DFT results

scheelite-type CaWO4
functional: optB88-vdW
bulk modulus K: 83 GPa
measured: bulk modulus = 77.28 GPa (tetragonal, 295 K, adiabatic, Hill average of single-crystal elastic constants)

gray As (R-3m, rhombohedral)
functional: r²SCAN+rVV10, Reuss's bound, as under hydrostatic pressure
bulk modulus K: 28 GPa
measured: bulk modulus = 59 GPa

Be4Si2O7(OH)2 (Cmc2_1, orthorhombic)
functional: PET-MAD, Reuss's bound at 300 K, on a structure that the potential relaxed and DFT didn't
bulk modulus K: 68 GPa
measured: bulk modulus = 70 GPa (bertrandite, single crystal, isothermal, static compression)

NbFeSb (F-43m, cubic)
functional: vdW-DF3-opt2
bulk modulus K: 174 GPa

rock salt EuSe (Fm-3m, cubic)
functional: r²SCAN+D4
bulk modulus K: 48 GPa
measured: bulk modulus = 52 GPa (298 K)

sellaite (MgF2)
functional: optB88-vdW
bulk modulus K: 99 GPa
measured: bulk modulus = 100.13 GPa (rutile, single crystal, 293 K, isothermal, Hill average from single-crystal constants, ultrasonic pulse)

BaMgF4 (Cmc2_1, orthorhombic)
functional: PBE+D3, Reuss's bound, as under hydrostatic pressure
bulk modulus K: 55 GPa
measured: bulk modulus = 60.65 GPa (orthorhombic, 293 K, adiabatic, Hill average of measured single-crystal constants, ultrasonic pulse)

fcc Ni
functional: RPBE
bulk modulus K: 180 GPa
measured: bulk modulus = 186 GPa (isothermal)

MgFe2O4 (Imma, orthorhombic)
functional: r²SCAN+D3
remark: D3 may have made this false
bulk modulus K: 186 GPa
measured: MgFe2O4 (spinel, Fd-3m): bulk modulus = 170.5 GPa (300 K, powder XRD equation of state)

Mg3Al2Si3O12 (Ia-3d, cubic)
functional: revPBE
bulk modulus K: 147 GPa
measured: bulk modulus = 171 GPa (pyrope, isothermal, XRD compression)

NbSe3 (P2_1/m, monoclinic)
functional: optB88-vdW
bulk modulus K: 43 GPa

FeGe(OH)6 (P1, triclinic)
functional: HSE06 hybrid DFT
bulk modulus K: 78 GPa
measured: FeGe(OH)6 (tetragonal stottite, P42/n): bulk modulus = 78.4 GPa (single crystal, 300 K, high-pressure single-crystal X-ray diffraction)

CoCO3 (R-3c)
functional: HSE06+D3
remark: D3 may have made this false
bulk modulus K: 136 GPa
measured: bulk modulus = 125 GPa

Y-124 (Ba2YCu4O8)
functional: r²SCAN, Reuss's bound, as under hydrostatic pressure
bulk modulus K: 112 GPa
measured: bulk modulus = 120 GPa (adiabatic)

BN (F-43m)
functional: SCAN
bulk modulus K: 392 GPa
measured: bulk modulus = 387 GPa (zincblende, X-ray diffraction under pressure)

rock salt MgO
functional: HSEsol
bulk modulus K: 173 GPa
measured: bulk modulus = 160 GPa (cubic)

AlB2-type TiB2 (P6/mmm, hexagonal)
functional: DFT (PBEsol)
bulk modulus K: 266 GPa
measured: bulk modulus = 244 GPa

WB4 (P6_3/mmc, hexagonal)
functional: revPBE+D3
bulk modulus K: 315 GPa
measured: WB4 (hexagonal hP10, P63/mmc): bulk modulus = 262.5 GPa (single crystal, 295 K, single-crystal X-ray diffraction under pressure to 54 GPa)

CaB3O3(OH)5·4H2O (P21/c)
functional: vdW-DF-cx
remark: it relaxed far from the starting structure
bulk modulus K: 33 GPa

CaZn2 (Imma)
functional: vdW-DF2
bulk modulus K: 35 GPa

spinel ZnGa2O4 (Fd-3m, cubic)
functional: PBEsol, Reuss's bound at 300 K, on the crystal relaxed again in that
bulk modulus K: 180 GPa
measured: bulk modulus = 233 GPa (spinel)

Li (Im-3m, cubic)
functional: revPBE
bulk modulus K: 13 GPa
measured: bulk modulus = 11.6 GPa (isothermal)

SmAlO3 (Pnma)
functional: AM05
bulk modulus K: 190 GPa
measured: bulk modulus = 198 GPa (orthorhombic perovskite, Brillouin scattering)

ZrSi2 (Cmcm)
functional: r²SCANh
bulk modulus K: 134 GPa

α-BiB3O6 (C2)
functional: HSE06, Reuss's bound, as under hydrostatic pressure
bulk modulus K: 32 GPa
measured: bulk modulus = 38 GPa (high-pressure powder XRD)

TmZn (Pm-3m)
functional: DFT (PBEsol)
bulk modulus K: 73 GPa
measured: bulk modulus = 70.7 GPa (300 K)

Tl3AsSe3 (R3m, rhombohedral)
functional: BLYP
remark: it relaxed far from the starting structure
bulk modulus K: 2 GPa

Pd (Fm-3m)
functional: DFT (PBE)
bulk modulus K: 169 GPa
measured: bulk modulus = 180 GPa (fcc)

calcite CaCO3 (R-3c, rhombohedral)
functional: B3LYP, Reuss's bound, as under hydrostatic pressure
bulk modulus K: 74 GPa
measured: bulk modulus = 67 GPa (powder, synchrotron X-ray diffraction to 1.75 GPa)

PbFeO(BO3) (Pnma, orthorhombic)
functional: HSE06+D3, Reuss's bound, as under hydrostatic pressure
bulk modulus K: 66 GPa

orthorhombic CaGeO3 perovskite
functional: HSE06 hybrid DFT
bulk modulus K: 201 GPa
measured: bulk modulus = 194 GPa (GdFeO3-type perovskite, isothermal, from high-pressure compression)

scheelite-type BaWO4
functional: rVV10, under hydrostatic pressure
bulk modulus K: 65 GPa
measured: bulk modulus = 57 GPa